Simulation summary

Q: What does r2SCAN meta-GGA give for the (10-11) surface of La8Rh7 [P-3m1]?
A: The specific surface energy is 0.99 J/m2.

Q: What does r2SCAN meta-GGA give for a (0001)-oriented ScAl7O12 surface [R3c, no. 161]?
A: The specific surface energy is 1.71 J/m2.

Task: estimate the r2SCAN meta-GGA result for a (201)-oriented K2C2O4·H2O surface [C2/c, no. 15].
Answer: specific surface energy 0.22 J/m2

Q: What does r2SCAN meta-GGA give for PbMg15Te16 [I-43m]?
A: The shear modulus μ is 11 GPa and the elastic modulus (E) is 31 GPa.

Q: What does r2SCAN+rVV10 give for a (100)-oriented NaBi15O8F32 surface [P1, no. 1]?
A: The specific surface energy is 0.45 J/m2.

Q: What does HSE06 hybrid DFT give for Si3As4 [P-43m, no. 215]?
A: The ΔEf is -0.04 eV atom⁻¹.

Task: estimate the r2SCAN meta-GGA result for a (112)-oriented TiMo2B4 surface [Immm, no. 71].
Answer: work function φ 4.61 eV

Task: estimate the r2SCAN+rVV10 result for PaO(OH)3·2H2O [C2, no. 5] (spin polarisation off).
Answer: ΔEf -1.71 eV atom⁻¹

Q: What does a fit to the RPA's screening (on r2SCAN's bands) give for Cu2InAlSe3S [P1]?
A: The screening wave vector is 1.22 Å⁻¹.

Q: What does r2SCAN+rVV10 give for CsPa3O2N4 [C2/c]?
A: The volume per atom is 17.9 Å³ per atom.

Task: estimate the HSE06 hybrid DFT result for zinc nitride [Pnma, no. 62].
Answer: calculated E_gap 0.00 eV
Experiment gives Zn3N2 (Ia-3) a band gap of 0.99 eV (film, optical gaps extrapolated to remove the Moss-Burstein shift).

Q: What does r2SCAN meta-GGA give for Ag2Sc2SF6 [Fd-3m, no. 227]?
A: The ΔEf is -3.06 eV atom⁻¹.

Q: What does HSE06 hybrid DFT give for NaHfBO4 [Pnma]?
A: The ΔEf is -2.85 eV atom⁻¹.

Q: What does r2SCAN meta-GGA give for SrNi4B [P6/mmm, no. 191]?
A: The mass per unit volume is 7.15 g/cm^3, the energy relative to competing phases is 33 meV atom⁻¹, the E_coh per atom is 4.60 eV atom⁻¹ and the DOS(EF) is 0.50 per eV per atom.

Task: estimate the r2SCAN meta-GGA result for ScPdSi [Pnma, no. 62].
Answer: volume per atom 16.5 Å³ per atom

Q: What does RPBE give for a (0001)-oriented Ti4Au2SiC2 surface [R3m, no. 160]?
A: The ΔE_O (RPBE) is 2.55 eV.

Task: estimate the r2SCAN+rVV10 result for HoErB8 [Cmmm].
Answer: shear modulus μ 150 GPa and elastic modulus (E) 355 GPa

Q: What does r2SCAN meta-GGA give for W5Re2C7 [C2, no. 5]?
A: The shear modulus μ is 308 GPa and the elastic modulus (E) is 740 GPa.

Q: What does r2SCAN+rVV10 give for HgSn12Se24 [R-3, no. 148]?
A: The net magnetic moment μ is 0.00 μ_B/atom.

Task: estimate the r2SCAN meta-GGA result for K5NaLiAl3Ge2O12 [P1, no. 1].
Answer: energy relative to competing phases 31 meV atom⁻¹

Task: estimate the r2SCAN meta-GGA result for ZrMn2Fe4Sn6 [Cmmm, no. 65].
Answer: shear modulus μ 68 GPa and elastic modulus (E) 167 GPa

Q: What does r2SCAN+rVV10 give for NaCuCdSiSe4 [I-4, no. 82]?
A: The net magnetic moment μ is 0.00 μ_B/atom.

Task: estimate the DFT (PBEsol) result for Rb4InHf3SbO12 [P3m1, no. 156].
Answer: mass per unit volume 7.28 g/cm^3 and energy relative to competing phases 9 meV atom⁻¹

Task: estimate the r2SCAN+rVV10 result for Th13O14Te12 [P-3m1, no. 164].
Answer: net magnetic moment μ 0.00 μ_B/atom